DFT results

Q: What does DFT-PBEsol give for Na3Ba2CaP2Bi (Amm2, #38)?
A: The calculated band gap is 0.7 eV.

Task: estimate the HSEsol result for SrPtCuZn (R3m, #160) (+2.4% uniaxial strain parallel to [1-100]).
Answer: calculated band gap 0.0 eV

In experiments on Al0.25In0.75P (alloy, P63mc), the band gap is 2.05 eV (nanostructure, 300 K, cathodoluminescence).
Q: What does DFT-HSE06 give for ordered Al0.25In0.75P (P-43m, #215) (-2% uniaxial strain parallel to [111])?
A: The calculated band gap is 2.0 eV.

Q: What does r2SCAN+D4 give for LaAuSe2 (C2/m, #12) (at the lattice parameters of LaAuS2)?
A: The calculated band gap is 1.5 eV.

Experiment gives Mg0.5Zn0.5O (alloy) a band gap of 4.5 eV (film, metastable solid solution).
Q: What does DFT-HSE06 give for ordered Mg0.5Zn0.5O (I4_1/amd, #141) ((001) biaxial strain, ε = -2.25%)?
A: The calculated band gap is 3.6 eV.

Q: What does DFT-r2SCAN give for CsPSSe2 (Immm) (+1.6% uniaxial strain along [100])?
A: The calculated band gap is 1.7 eV.

Q: What does DFT-HSE06 give for Ag2ZnGeS2Se2 (Fmm2, #42)?
A: The calculated band gap is 1.1 eV.

Q: What does revPBE0 give for LaAuO3 (Ama2)?
A: The calculated band gap is 4.3 eV.

Q: What does DFT-PBEsol give for LaHgO6I (P312)?
A: The calculated band gap is 1.7 eV.

Task: estimate the DFT-HSE06 result for ordered PbGe0.5Sn0.5 (P3m1, #156).
Answer: calculated band gap 0.0 eV

Q: What does PBEsol+DMFT give for VPd7 (Fm-3m)?
A: The calculated band gap is 0.0 eV.

Task: estimate the HSE12s result for B3AlAsSb3 (P3m1, #156).
Answer: calculated band gap 0.0 eV

As measured, Ar (Fm-3m) at ambient pressure has a band gap of 14.15 eV.
Q: What does PBE0-1/3 give for hcp Ar (at 2 GPa)?
A: The calculated band gap is 12.2 eV.

Q: What does HSEsol give for MoIr7 (Fm-3m, #225)?
A: The calculated band gap is 0.0 eV.

Task: estimate the DD-r2SCANH result for YIn3GaN5 (R3m, #160).
Answer: calculated band gap 1.3 eV

Q: What does DFT (LDA) give for CS2 (Cmce) (at 6 GPa)?
A: The calculated band gap is 1.9 eV.